First-principles data

PBE predicts that MgSnNb2O8 in Amm2 has a mean electron mass of 1.18 electron masses.
PET-MAD-S 1.6 (machine-learned potential) gives YSi2 in P6/mmm a volume of 19.2 Å³ per atom. Measurements on it find a volume of 17.53 Å³/atom (diffraction).
PBE+U predicts that rutile-type nickelous fluoride (under biaxial strain of +2.4% in the (001) plane, other dimensions fixed) has a net moment of 0.00 μB per atom.
LDA gives YGa₂B₃As₆ in P3m1 a density of states within about 0.4 eV of the Fermi level of 0.484 states/eV per atom.
SevenNet-0 (machine-learned potential) predicts that InBaBO₃F₂ in P6̄2c has a bulk modulus of 57 GPa.
PBE predicts that ZrSiO4 in R-3m (at 4 GPa) has a lattice constant a of 5.445 Å, a lattice constant c of 30.81 Å, a density of 2.309 g/cm³, a mean distance to the nearest neighbour of 1.738 Å, a shortest distance from Zr to its first shell of neighbours of 1.894 Å and a longest distance from Zr to its first shell of neighbours of 1.982 Å. Experimentally, ZrSiO4 (zircon, I41/amd) at ambient pressure has a density of 4.69 g/cm³ (298 K).
GFN1-xTB (tight binding) predicts that GeSi2 in P3m1 has a theoretical smallest direct gap of 1.095 eV.
PBEsol predicts that B2 GaRu in Pm3̄m (with the lattice vectors of RuAl) has a mean distance to the nearest neighbour of 2.577 Å and a mean distance from the Ga site to its 8 nearest neighbours of 2.577 Å.
PBEsol predicts that Al₂BiScO₆ in R3 has a hole mass (harmonic mean over directions) of 1.496 m_e.
PBEsol gives TaSi in P6₃/mmc (at 3 GPa) (remark: doubtful) a mean Fermi velocity of 3.924 10⁵ m/s.
PBE predicts that Nd3Mn9Sn3Ge2 in Amm2 has a volume of 19.1 Å³ per atom.
PBEsol+D3(BJ) predicts that AlGaN₂ in P3m1 has an energy of formation of -1.04 eV per atom.
SevenNet-0 (machine-learned potential) predicts that GaAgCaSb₂ in P3m1 has a bulk modulus of 36 GPa.
PBE gives Mg₂SSe in P4/mmm (+1.5% [110] uniaxial strain) (remark: without LO-TO splitting) a top optical phonon of 268 cm⁻¹.
r2SCAN predicts that Sc2O3 in R-3c (at 4 GPa) has a hole mass (harmonic mean over directions) of 1.348 m_e.
MACE-MPA-0 (machine-learned potential) gives TaMoO4 in P21/c (+3.38% shear strain between [001] and [010]) an energy relative to the unstrained cell of 4.264 meV/atom and a shear stress of 3.527 GPa.
WC gives sodium yttrium bromide in Fm3̄m (at 6 GPa) a theoretical smallest direct gap of 3.147 eV.
PBE gives MnPd2Sb in P4/mmm (P4/mmm order with 33% unlike pairs) a net moment of 0.98 μB per atom. Experiment gives MnPd2Sb (L2_1 Heusler, Fm-3m) a saturation moment per atom of 1.1 μB.
HSE06@PBE gives MgZnO2 in R-3m (+2% uniaxial strain along [1-100]) a theoretical smallest direct gap of 4.718 eV. Experimentally, MgZnO2 (alloy, P63mc) has a band gap of 4.5 eV (film).
r2SCAN predicts that body-centered cubic gold has a volume of 17.9 Å³ per atom. Experimentally, Au (Fm-3m) has a volume of 16.88 Å³/atom (293 K, diffraction).
PBE predicts that Ni3Ag3Sn2 in Pmm2 (-0.8% uniaxial strain along [001]) has a longest distance from Ni to its first shell of neighbours of 3.195 Å and a mean transverse strain of 0.282 %.
PBEsol predicts that AlGaB2As4 in P-42m has a theoretical smallest direct gap of 0.621 eV.
PBE gives orthorhombic nickel monogermanide (+2% (010) biaxial strain) a lattice constant a of 5.498 Å, a lattice constant b of 3.387 Å, a lattice constant c of 5.955 Å, a density of 7.865 g/cm³, a mean distance to the nearest neighbour of 2.364 Å and a shortest distance from Ni to its first shell of neighbours of 2.364 Å. Experiment gives NiGe (Pnma) a = 5.4, b = 3.45, c = 5.85 Å (powder, X-ray diffraction, on the paper's own axes).
PET-MAD-S 1.6 (machine-learned potential) predicts that CdRbGeAs₂ in P1̄ (-3.6% [100] uniaxial strain) has a volume of 27.4 Å³ per atom. Measurements on unstrained CdRbGeAs2 (P-1) find a volume of 27.30 Å³/atom (173 K, diffraction).